Calculated properties

DFT (LDA) predicts that Ni₅Sr₂Ge₃ [#166] has a volume of 17 Å³/atom.
DFT-r2SCAN gives MoSm₂SiO₈ [#82] a volume of 12 Å³/atom.
DFT-PBEsol gives hexacelsian (barium aluminum silicate) [#165] a volume of 15 Å³/atom. In experiments on BaAl2Si2O8 (P21/c), the volume is 14.35 Å³/atom (diffraction).
r2SCAN+rVV10 gives AgRbCs₃I₃ [#166] a volume of 45 Å³/atom.
DFT-r2SCAN predicts that Hg₃AgTe₃I [#8] has a volume of 36 Å³/atom.
r2SCAN+D4 predicts that CdAtIO₆ [#19] has a volume of 15 Å³/atom.
r2SCAN+rVV10 gives ThKSe₄ [#65] a volume of 30 Å³/atom.
r2SCAN+rVV10 gives ScPdO₂ [#194] a volume of 13 Å³/atom.
DFT-PBEsol predicts that Zr5Pb3Te [P63/mcm] has a volume of 23 Å³/atom.
DFT-r2SCAN gives Li₂SiN₂ [#122] a volume of 9 Å³/atom.
r2SCAN+rVV10 gives ordered K₀.₅Na₀.₅LiCO₃ [#147] a volume of 12 Å³/atom.
DFT-r2SCAN predicts that Sn₁₇In₂ [#1] has a volume of 37 Å³/atom.
DFT-PBEsol gives cubic Heusler InPt₂Lu a volume of 18 Å³/atom.
DFT-r2SCAN predicts that ZnRh₃La₂ [#166] has a volume of 19 Å³/atom.
DFT-HSE06 predicts that InBaLiAs₂ [#119] has a volume of 25 Å³/atom.
DFT-r2SCAN predicts that LiC₂O₂ [#82] has a volume of 10 Å³/atom.
DFT-r2SCAN gives NiTiS2 [P-4m2] a volume of 20 Å³/atom.
DFT-r2SCAN gives MgI₂O₄F₄ [#12] a volume of 15 Å³/atom.
DFT-r2SCAN predicts that stillwellite-type strontium boroarsenate has a volume of 12 Å³/atom.
DFT-HSE06 gives Ba2InNbO6 [Fm-3m] a volume of 14 Å³/atom.
r2SCAN+rVV10 gives GaAgCl₅ [#82] a volume of 24 Å³/atom.
DFT-r2SCAN gives Sr₂TlSbO₆ [#148] a volume of 14 Å³/atom.
DFT-r2SCAN gives ZrThF₈ [#111] a volume of 13 Å³/atom.
DFT-HSE06 gives barium diiodide [#129] a volume of 45 Å³/atom. When BaI2 (Pnma) is measured, the volume is 42.18 Å³/atom (diffraction).
r2SCAN+rVV10 predicts that H₄OGe₂Br₂ [#160] has a volume of 18 Å³/atom.
r2SCAN+rVV10 predicts that thallium indium selenide [#10] has a volume of 27 Å³/atom. In the lab, TlInSe2 (I4/mcm) shows a volume of 27.77 Å³/atom (diffraction).
DFT-HSE06 gives SnHf₂N₄ [#227] a volume of 13 Å³/atom.
r2SCAN+rVV10 gives CuCaP [#194] a volume of 18 Å³/atom.
DFT-PBEsol gives Sr3TcN3 [Cmcm] a volume of 18 Å³/atom.
DFT-r2SCAN predicts that zinc blende ZnSe has a volume of 23 Å³/atom. Experimentally, it has a volume of 22.76 Å³/atom (diffraction).
DFT-r2SCAN predicts that TiPN₃ [#26] has a volume of 12 Å³/atom.
DFT-r2SCAN gives SnPbK₂O₃ [#146] a volume of 22 Å³/atom.